Simulation summary

| compound | symmetry | case | method | average κL at 300 K (MLIP, BTE) [W/(m K)] | lattice contribution to the thermal conductivity at 300 K, maximum over all directions (Boltzmann transport, machine-learnt potential) [W/(m K)] | MLIP-BTE phonon thermal conductivity at 300 K, minimised over all directions [W/(m K)] | ratio of largest to smallest principal lattice thermal conductivity at 300 K from the phonon Boltzmann equation with a machine-learnt potential | average lattice thermal conductivity without isotope scattering at 300 K from the Boltzmann transport equation with a machine-learned interatomic potential [W/(m K)] | MLIP-BTE average phonon linewidth normalized by frequency at 300 K [%] | lab value |
|---|---|---|---|---|---|---|---|---|---|---|
| zircon-type yttrium arsenate | I41/amd | temperature: 300 | Boltzmann equation in PET-MAD, on a structure that the potential relaxed and DFT didn't | 13.98 | 20.27 | 10.84 | 1.87 | 14.01 | 1.1 | - |
| Ba2LaSbO6 | R-3 | temperature: 300 | Boltzmann equation in PET-MAD, on a structure that the potential relaxed and DFT didn't | 1.34 | 1.40 | 1.31 | 1.07 | 1.34 | 5.0 | - |
| CdPdF4 | C2/m | temperature: 300 | Boltzmann equation in PET-MAD, on a structure that the potential relaxed and DFT didn't | 2.54 | 3.27 | 1.70 | 1.92 | 2.55 | 7.1 | - |
| Cs2PdSb2 | Cmcm | temperature: 300 | Boltzmann equation in PET-MAD, on a structure that the potential relaxed and DFT didn't | 0.42 | 0.49 | 0.34 | 1.47 | 0.42 | 4.5 | - |
| Ba2ZnTeO6 | C2/m | temperature: 300 | Boltzmann equation in PET-MAD, on a structure that the potential relaxed and DFT didn't | 1.15 | 1.33 | 0.86 | 1.56 | 1.15 | 7.2 | - |
| PtSiS | Pca21 | temperature: 300 | Boltzmann equation in PET-MAD, on a structure that the potential relaxed and DFT didn't | 36.06 | 40.92 | 26.94 | 1.52 | 37.09 | 0.3 | - |
| CaTh(PO4)2 (calcium thorium phosphate) | Pc | temperature: 300 | Boltzmann equation in PET-OMat, on a structure that the potential relaxed and DFT didn't | 1.84 | 2.22 | 1.55 | 1.43 | 1.84 | 2.6 | - |
| M'-type lutetium tantalate | - | temperature: 300 | Boltzmann equation in PET-MAD, on a structure that the potential relaxed and DFT didn't | 5.60 | 7.16 | 3.35 | 2.14 | 5.60 | 2.2 | - |
| LiBiF4 | I41/a | temperature: 300 | Boltzmann equation in PET-MAD, on a structure that the potential relaxed and DFT didn't | 2.15 | 2.27 | 2.09 | 1.09 | 2.15 | 5.9 | - |
| AlTaO4 | I41md | temperature: 300 | Boltzmann equation in PET-MAD, on a structure that the potential relaxed and DFT didn't | 11.69 | 12.31 | 11.37 | 1.08 | 11.69 | 1.8 | AlTaO4 (C2/m): thermal conductivity = 3.9 W/(m K) (polycrystal, 94.5% dense, 298 K, laser flash with DSC heat capacity) |
| MgP2O6 (magnesium metaphosphate) | C2/c | temperature: 300 | Boltzmann equation in PET-MAD, on a structure that the potential relaxed and DFT didn't | 6.38 | 11.21 | 3.24 | 3.46 | 6.41 | 1.6 | - |
| Rb2PdAs2 | Cmcm | temperature: 300 | Boltzmann equation in PET-OMAD, on a structure that the potential relaxed and DFT didn't | 0.54 | 0.72 | 0.41 | 1.73 | 0.54 | 4.8 | - |
| Al2WO6 | P-31m | temperature: 300 | Boltzmann equation in PET-MAD, on a structure that the potential relaxed and DFT didn't | 20.00 | 21.41 | 19.29 | 1.11 | 20.20 | 1.0 | - |
| SrNiF6 | R-3 | temperature: 300 | Boltzmann equation in PET-OMat (on a structure that the potential relaxed and DFT didn't) | 1.40 | 1.90 | 1.20 | 1.63 | 1.40 | 4.3 | - |
| Li2Be2AsP | P4/nmm | temperature: 300 | Boltzmann equation in PET-MAD, on a structure that the potential relaxed and DFT didn't | 6.24 | 8.14 | 2.45 | 3.32 | 6.30 | 2.6 | - |
| LiP2 | P21/c | temperature: 300 | Boltzmann equation in PET-MAD, on a structure that the potential relaxed and DFT didn't | 10.00 | 12.46 | 6.71 | 1.86 | 10.06 | 1.0 | - |
| PdSeS | Pca21 | temperature: 300 | Boltzmann equation in PET-MAD (on a structure that the potential relaxed and DFT didn't) | 8.10 | 13.30 | 0.40 | 35.54 | 8.30 | 0.9 | - |
| PbB2O3F2 | P31m | temperature: 300 | Boltzmann equation in PET-OMat (on a structure that the potential relaxed and DFT didn't) | 6.30 | 7.60 | 3.60 | 2.14 | 6.40 | 1.4 | - |
| PtGeS | Pca21 | temperature: 300 | Boltzmann equation in PET-OMAD (on a structure that the potential relaxed and DFT didn't) | 26.10 | 28.20 | 23.6 | 1.19 | 27.10 | 0.3 | - |
| Sr2UN3Br | P63/mmc | temperature: 300 | Boltzmann equation in PET-OMat, on a structure that the potential relaxed and DFT didn't | 3.56 | 4.73 | 1.23 | 3.85 | 3.58 | 2.1 | - |
| CsBi5Te8 | C2/m | temperature: 300 | Boltzmann equation in PET-MAD, on a structure that the potential relaxed and DFT didn't | 0.38 | 0.57 | 0.24 | 2.42 | 0.38 | 7.1 | - |
| K4HgP2 | R-3m | temperature: 300 | Boltzmann equation in PET-MAD (on a structure that the potential relaxed and DFT didn't) | 1.10 | 1.20 | 1.10 | 1.13 | 1.10 | 4.9 | - |
| La2CoGaO6 | R-3 | temperature: 300 | Boltzmann equation in PET-MAD, on a structure that the potential relaxed and DFT didn't | 2.55 | 2.99 | 2.32 | 1.29 | 2.55 | 3.8 | - |
| CaMgGeO4 | Pnma | temperature: 300 | Boltzmann equation in PET-MAD, on a structure that the potential relaxed and DFT didn't | 6.80 | 7.86 | 5.39 | 1.46 | 6.90 | 1.6 | - |